hexagonal MgCdZnSe₃ in P6₃mc, (101̄0)-oriented surface, 7.2-Å-thick slab by HISS => ionization energy 6.62 eV
orthorhombic Ba₆PdAg₅ in Cmmm, (100)-oriented surface, 8.4-Å-thick slab by HISS => E_vac − EF 2.39 eV
Hf4ZrS5Se5 in Cm by rVV10 => formation energy -1.49 eV per atom
orthorhombic Ag₂SnS₂Se in Cmc2₁, (100)-oriented surface, 6.1-Å-thick slab by PET-MAD-S 1.6 (machine-learned potential) => surface energy per unit area 0.19 J/m^2
MnAg3S4 in I-42m by HSE12s => maximum local spin moment 3.618 μB
monoclinic Pd₅Te in C2/m, (110)-oriented surface, 9.2-Å-thick slab by HSEsol => density of states within about 0.2 eV of the Fermi energy 0.419 states/eV per atom
tetragonal Re₄CrSi₃ in I4/mcm by MACE-MPA-0 (machine-learned potential) => formation energy -0.23 eV per atom
ZrPd3 in I4/mmm by DFT (PBEsol) => average volume per atom 15.8 A^3/atom [experiment: ZrPd3 (P63/mmc): volume = 15.74 Å³/atom (diffraction)]
orthorhombic Ca₂MgAsSb in Cmc2₁, Sc(Ca) (9-fold site), 1 in every 12 substituted by HSE06 hybrid DFT => calculated maximum gap around the Fermi energy 1.479 eV, calculated E_gap (HOMO-LUMO) 0.000 eV
hexagonal Zr₂V₃Ru in P6₃/mmc, Hf(Zr), 1 in every 12 substituted by HSE06 hybrid DFT => density of states within about 0.4 eV of the Fermi energy 0.666 states/eV per atom
orthorhombic LaY₃Si₄ in Amm2 by DFT (PBEsol) => K0 86 GPa
BaSr₂Au₆, thin (101̄0)-oriented layer, approximately 7 Å in thickness, {11-20}-oriented with respect to the parent hexagonal axes by DFT (PBEsol) => density of states within about 0.2 eV of the Fermi energy 0.266 states/eV per atom
monoclinic Sc₆O₅ in C2/m by DFT (PBEsol) => formation energy -2.80 eV per atom
LiCrBr4 in P2/m, sheet, 3 layers by r2SCAN meta-GGA => magnetization M 0.50 μ_B/atom
monoclinic Al₄Ta₂C₅ in C2/m, neutral V(C) (next to 3 Al and 3 Ta), supercell of 33 atoms by r2SCAN+SOC => density of states within about 0.4 eV of the Fermi energy 0.135 states/eV per atom
delafossite copper indium oxide in R3̄m, Mn(In), 1 in every 7 substituted by r2SCAN meta-GGA => length of lattice vector a 3.277 Å, c lattice constant 17.34 Å, mean distance between the dopant and its 6 nearest neighbours 2.077 Å, volume change per atom -2.326 %
hexagonal Mn₂Ge in P6̄2m by r2SCAN meta-GGA => vt (polycrystal) 2.998 km/s, Debye temperature from elastic constants 411.3 K
monoclinic Pt₈Zn₃ in C2/m by r2SCAN meta-GGA => mean Pt–neighbor distance (12 nearest neighbors) 2.764 Å
tetragonal La₅YAg₄ in P4/mmm, (110)-oriented surface, 10.6-Å-thick slab by HSE06 hybrid DFT => calculated band gap 0.00 eV
cubic RuO₂ (ruthenium oxide) in Pa3̄, Cr(Ru), 1 in every 8 substituted by r2SCAN meta-GGA (remark: doubtful) => length of lattice vector a 4.837 Å, mean distance between the dopant and its 6 nearest neighbours 1.987 Å, volume change per atom -0.072 %
tetragonal Y₃ScAg₂ in P4/mmm, (110)-oriented surface, 10.0-Å-thick slab by mBEEF (remark: doubtful: it includes the strain energy of another functional's geometry) => surface energy per unit area 0.94 J/m^2
tetragonal NbNO in I4₁md by PBE0 => calculated band gap 2.81 eV [experiment: NbNO (P21/c): band gap = 2.1 eV (film)]
A15 Mo3Si in Pm-3n, Ca substituting for Mo, 1 in 24 by r2SCAN meta-GGA => density of states within about 0.4 eV of the Fermi energy 0.465 states/eV per atom
cubic V₆WSi in Pm3̄, neutral v(V), 32-atom host supercell, chemical potentials taken from the elemental phases by TM (remark: doubtful: it includes the strain energy of another functional's geometry) => formation energy E_f 3.27 eV
Sc6InAl5 in Immm by r2SCAN meta-GGA => length of lattice vector a 4.795 Å, b 6.873 Å, c lattice constant 14.39 Å
tetragonal SrRuP in P4/nmm, (100)-oriented surface, 10.0-Å-thick slab by DFT (PBEsol) => density of states within about 0.2 eV of the Fermi energy 0.800 states/eV per atom
Zr3Co3Zn2Hg in Amm2 by r2SCAN meta-GGA (remark: doubtful) => average volume per atom 16.0 A^3/atom
Ru2CuAl3 in P4/nmm, neutral B interstitial, 24-atom cell, from the pure elements by PET-OMat-S (machine-learned potential) => formation energy E_f 2.64 eV
monoclinic Ti₂Mo₄Si₅ in C2/c, neutral Ti(Si) (next to 4 Mo, 2 Si and 4 Ti), 44-atom host supercell, chemical potentials taken from the elemental phases by HSE06 hybrid DFT (remark: doubtful: it includes the strain energy of another functional's geometry) => formation energy E_f 1.82 eV
monoclinic ZnCdHg₄Se₂Te₄ in C2 by PET-OMAD-S (machine-learned potential) (remark: doubtful: it relaxed to a cell whose proportions differ from the given one's by over 8%) => G_Hill 13.76 GPa, modulus of elasticity (Hill average) 35.62 GPa, highest phonon frequency at q = 0 for the cell used in the calculation 204.0 cm⁻¹, ΔH_mix relative to CdHg₂SeTe₂ (C2) and ZnHg₂SeTe₂ (C2) 1.107 meV per atom, polycrystalline Poisson's ratio ν (Hill average) 0.295, polycrystalline longitudinal sound velocity 2.406 km/s
tetragonal SrCu₂O₄ in I4₁/a, Ni(Cu), 1 in every 8 substituted by DFT (PBEsol) => net magnetic moment of the simulation cell (spin only) 1 μB, maximum local spin moment 0.599 μB
hexagonal SrHgPb in P6₃mc, (112̄0)-oriented surface, 7.5-Å-thick slab by r2SCAN meta-GGA => calculated Eg (direct) 0.328 eV